First-principles data

Calculations on Co3Bi in I4/mmm with PET-OMat-S (machine-learned potential) yield a formation energy of 0.44 eV per atom.
With optB88-vdW, we obtain for A15 V3Ir in Pm-3n (+4.5% [110]/[001] shear strain) (remark: doubtful) a density of states within about 0.2 eV of the Fermi level of 0.767 states/eV per atom.
Calculations on Mn8Cr in I4/mmm with PBEsol yield a magnetic moment of 0.56 μB per atom.
With rev-vdW-DF2, we obtain for Ti2Mo2Se3Te5 in Cm (at 8 GPa) a volume of 21.0 Å³ per atom.
With LDA (VWN), we obtain for Na9PTe3 in Pm-3m (remark: doubtful) a hole mass (harmonic mean over directions) of 1.011 m_e.
Calculations on TaPdTe4 in Cm (lattice parameters set to VPdTe4 values) with optB88-vdW yield a density of states within about 0.2 eV of the Fermi level of 0.526 states/eV per atom.
Calculations on KZnN3O6 in R3 with CAM-B3LYP yield a calculated band gap of 7.58 eV.
Calculations on RhGa in P213 (+2% biaxial strain in (001), no Poisson relaxation) with r2SCAN yield an energy relative to the unstrained cell of 13.18 meV/atom and a mean in-plane stress, positive in tension of 7.526 GPa.
With MS1, we obtain for Hf2PdN in Cmcm a density of states within about 0.2 eV of the Fermi level of 0.627 states/eV per atom.
Calculations on KLaTa2O6 in Fm-3m with MACE-MPA-0 (machine-learned potential) yield a volume of 13.2 Å³ per atom.
With AM05, we obtain for Li2AgF3 in P-3m1 (remark: doubtful) a hole mass (harmonic mean over directions) of 2.946 m_e.
Calculations on GaIn5As3Sb3 in Pmm2 with LDA (remark: doubtful: it includes the strain energy of another functional's geometry) yield a formation energy of -0.14 eV per atom.
With r2SCAN+D3(BJ), we obtain for C10H4Cl5NO2S in P-1 (remark: doubtful) an electron effective mass of 5.75 electron masses.
With r2SCAN, we obtain for Ti3MoCo2 in P-3m1 a magnetic moment of 0.08 μB per atom.
With WC, we obtain for Pb2HfTiO6 in P4/mmm a formation energy of -2.42 eV per atom.
Calculations on ZrTaNb in P3m1 (-2.4% (0001) biaxial strain) with WC yield a reflectance at 589 nm of 57.24 %, a refractive index at 589 nm of 2.596, an extinction coefficient at 589 nm of 3.369, a refractive index at 193 nm of 0.895 and an extinction coefficient at 193 nm of 2.681.
With HSE06, we obtain for Al4N3P in Cm (lattice parameters set to Ga4N3P values) a calculated smallest direct gap of 1.115 eV and a median energy of the optical transitions of 7.449 eV.
With PBEsol+DMFT, we obtain for FeCo2Pt5Ni2 in P2/m a largest lasting moment of a d shell in the paramagnet of 2.641 μB and a largest instantaneous moment of a d shell of 2.857 μB.
With PBEsol, we obtain for Co2AlPb2 in P-3m1 a volume of 18.9 Å³ per atom.
With GW (G₀W₀@r2SCAN), we obtain for Li4Sr4Bi3Sb in I4mm a calculated band gap of 1.48 eV.
Calculations on CoNiFe6 in Cmmm (+6.75% shear strain between [010] and [100]) with PBEsol+DMFT yield a largest lasting moment of a d shell in the paramagnet of 2.066 μB and a largest instantaneous moment of a d shell of 2.493 μB.
Calculations on HfZrSi2C4 in P3m1 (+4.5% biaxial strain in the (0001) plane) with HLE17 yield a median energy of the optical transitions of 4.624 eV.
With PBEsol, we obtain for CeV2 in P6/mmm an elastic constant C44 of -8.09 GPa.
With r2SCAN, we obtain for titanium monoselenide (TiSe) in Pnma (-1.2% (001) biaxial strain) a longest distance from Ti to its first shell of neighbours of 2.959 Å and a strain normal to the (001) plane of 1.034 %.
Calculations on beta-Ga2Se3 in Cc with r2SCAN yield an electron effective mass of 0.18 electron masses.
Calculations on C4H12Br4FeAs in F-43m with HSEsol yield a magnetic moment of 0.23 μB per atom.
With rev-vdW-DF2, we obtain for Mo4ReS6Te4 in R3m (at 1 GPa) a density of states within about 0.4 eV of the Fermi level of 0.284 states/eV per atom.
Calculations on Fe5Al2 in R-3m with LDA yield a density of states within about 0.2 eV of the Fermi level of 0.825 states/eV per atom, a spin polarisation near the Fermi level of -16.05 % and a largest spin moment on one atom of 2.243 μB.
With WC, we obtain for B1 indium nitride (remark: doubtful: the average over energy may be far from the value at the Fermi level itself, and can even change the other way) a density of states within about 0.4 eV of the Fermi level of 0.147 states/eV per atom.
With MGGAC, we obtain for chlorine (Cl) in Cmce an electron effective mass of 2.88 electron masses.
Calculations on Cs2Sc2Bi2S in I4/mmm with rVV10 yield a lowest optical phonon at the zone centre (negative if imaginary) of 42.27 cm⁻¹.
In experiments on unstrained Ta3N5 (Cmcm), the volume is 12.73 Å³/atom (diffraction). With r2SCAN, we obtain for Ta3N5 in Cmcm (+1.5% uniaxial strain along [001]) a volume of 12.9 Å³ per atom.